Calculated properties

DFT (PBEsol) run on ordered Sn₀.₂Si₀.₈C (space group I4̄m2, No. 119), under 10 GPa (remark: doubtful) finished: static dielectric constant = 11.0
DFT (PBEsol) run on zinc-blende germanium carbide, +2% biaxial strain parallel to (001) finished: static dielectric constant = 11.3
DFT (PBEsol) run on Cd₂CaP₂ (space group P3̄m1, No. 164), ε = +1.6% along [112̄0], all other strain components zero (remark: doubtful) finished: static dielectric constant = 23.0
DFT (PBEsol) run on MgZnO2 (space group R3m), -0.8% biaxial strain in the (0001) plane finished: static dielectric constant = 7.5
DFT (PBE) run on zinc(II) oxide (ZnO) (remark: doubtful) finished: static dielectric constant = 11.2 [lab value: static permittivity 8.84]
PBE+D3(BJ) run on WMoS4 (space group P-6m2), at 3 GPa finished: static dielectric constant = 13.0
r2SCAN meta-GGA run on fluorite CdF2 (space group Fm-3m), on the lattice of CaF2 finished: static dielectric constant = 8.8 [lab value: unstrained CdF2 (cubic fluorite, Fm-3m): static permittivity 8 (radio-frequency impedance)]
DFT (PBEsol) run on InAlN2 (space group P3m1), +2% biaxial strain in the (11-20) plane, other dimensions held (remark: doubtful) finished: static dielectric constant = 11.8
PBE+D3(BJ) run on 2H-silicon carbide (space group P6₃mc, No. 186), initialized in the wurtzite phase finished: static dielectric constant = 10.5 [lab value: SiC (6H, P63mc): static permittivity 9.6 (298 K)]
DFT (PBE) run on NbLi₂AsO₆ (space group R3, No. 146) finished: static dielectric constant = 18.2
DFT (PBEsol) run on PbCaF₄ (space group R3̄m, No. 166), +2% biaxial strain in (0001), no Poisson relaxation finished: static dielectric constant = 19.3
DFT (PBE) run on TiSiC₂ (space group P6₃mc, No. 186), +1.5% strain applied along the [0001] axis (remark: doubtful) finished: static dielectric constant = 19.8
DFT (PBE) run on NbRb₃O₈ (space group I4̄2m, No. 121), at the lattice parameters of K₃NbO₈ finished: static dielectric constant = 8.2
PBE+D3(BJ) run on MoSeTe (space group R3m, No. 160), [11̄00], [0001] shear strain component = +4.5% finished: static dielectric constant = 17.9
DFT (PBE) run on In3ScN4 (space group P-43m), on the lattice of Y3ScN4 (remark: doubtful) finished: static dielectric constant = 16.3
DFT (PBEsol) run on BiNbO4 (space group P-1) finished: static dielectric constant = 50.0 [lab value: BiNbO4 (phase not stated): static permittivity 43 (ceramic, at microwave frequency, Nb may be partly substituted by V)]